DFT results

monoclinic Pb1 Te2 Tl2 (space group Cm, No. 8)
functional: r2SCAN+rVV10
net moment: 0.00 μB/atom

tetragonal Fe1 Mn1 O6 Pb2 (space group I4mm, No. 107)
functional: r2SCAN+rVV10
net moment: 0.71 μB/atom

monoclinic As2 Se1 Te2 (space group Cm, No. 8)
functional: r2SCAN+D4
net moment: 0.00 μB/atom

tetragonal Ge1 Mg1 Rh2 (space group I4/mmm, No. 139)
functional: DFT-r2SCAN
net moment: 0.00 μB/atom

rhombohedral C6 Gd1 Rh1 (space group R-3m, No. 166)
functional: DFT-r2SCAN
net moment: 0.00 μB/atom

FeNb2O6 (space group P1)
functional: r2SCAN+U
net moment: 0.00 μB/atom

cubic Ba2 Hf1 O6 W1 (space group Fm-3m, No. 225)
functional: DFT-r2SCAN
net moment: 0.00 μB/atom

triclinic Ca3 Ge8 K2 (space group P1, No. 1)
functional: DFT-r2SCAN
net moment: 0.00 μB/atom

hexagonal Ac1 P1 Ru1 (space group P6_3/mmc, No. 194)
functional: r2SCAN+rVV10
net moment: 0.00 μB/atom

monoclinic Cr3 H2 O6 (space group Cm, No. 8)
functional: DFT-r2SCAN
net moment: 0.73 μB/atom

hexagonal Nb1 Se2 (space group P6_3/mmc, No. 194)
functional: DFT (LDA)
net moment: 0.00 μB/atom

orthorhombic Fe1 Na1 O2 (space group Cmc2_1, No. 36)
functional: r2SCAN+U
net moment: 0.00 μB/atom
experimental value: Fe1 Na1 O2 (R-3m): saturation moment per atom = 1.25 μB (in a saturating field, pulsed-field magnetization to 25 T)

monoclinic Cs4 F12 Ni3 (space group P2/m, No. 10)
functional: r2SCAN+U
remark: the magnetic order is undecided
net moment: 0.21 μB/atom

orthorhombic B2 Nb1 Ni1 (space group Pnma, No. 62)
functional: DFT-r2SCAN
net moment: 0.00 μB/atom

orthorhombic Sb3 Sn1 V2 (space group Cmcm, No. 63)
functional: DFT-r2SCAN
net moment: 0.00 μB/atom

half-Heusler HoNiBi
functional: DFT-PBE
remark: 4f moments left out
net moment: 0.00 μB/atom

orthorhombic C2 Re2 V1 (space group Cmcm, No. 63)
functional: DFT-r2SCAN
net moment: 0.00 μB/atom

monoclinic Fe1 Na5 S4 (space group P2_1/m, No. 11)
functional: DFT-r2SCAN
net moment: 0.00 μB/atom

tetragonal Eu1 In3 Mg1 (space group I-4m2, No. 119)
functional: DFT-PBE
net moment: 1.41 μB/atom

Rh10Pt2As3 (space group Cmmm)
functional: DFT-r2SCAN
remark: the magnetic order is undecided
net moment: 0.06 μB/atom

Ba3GaS4Cl (space group Pnma)
functional: r2SCAN+rVV10
net moment: 0.00 μB/atom

monoclinic As1 Cl5 Mn4 (space group P2/m, No. 10)
functional: r2SCAN+U+rVV10
net moment: 0.00 μB/atom

laurionite (Pb(OH)Cl)
functional: r2SCANh
net moment: 0.00 μB/atom

triclinic Mo2 O11 V2 (space group P-1, No. 2)
functional: r2SCAN+rVV10
net moment: 0.00 μB/atom

tetragonal B6 Be1 H28 Mg4 (space group P-4, No. 81)
functional: DFT-r2SCAN
net moment: 0.00 μB/atom

monoclinic Cr5 Na4 O10 (space group C2/m, No. 12)
functional: DFT-r2SCAN
net moment: 0.00 μB/atom

tetragonal Cs2 F6 Fe1 (space group I4/mmm, No. 139)
functional: DFT-r2SCAN
net moment: 0.44 μB/atom

monoclinic Cr2 F7 Sc1 (space group C2/m, No. 12)
functional: r2SCAN+U
net moment: 0.00 μB/atom

hexagonal In1 Tm2 (space group P6_3/mmc, No. 194)
functional: DFT-r2SCAN
remark: 4f moments left out; the magnetic order is undecided
net moment: 0.20 μB/atom

tetragonal Br5 Co1 Cs3 (space group I4/mcm, No. 140)
functional: r2SCAN+rVV10
remark: the magnetic order is undecided
net moment: 0.33 μB/atom

hexagonal Ir7 Sn6 (space group P-62m, No. 189)
functional: DFT-PBE
net moment: 0.00 μB/atom

Ruddlesden–Popper Ba3Zr2O7
functional: DFT-HSE06
net moment: 0.00 μB/atom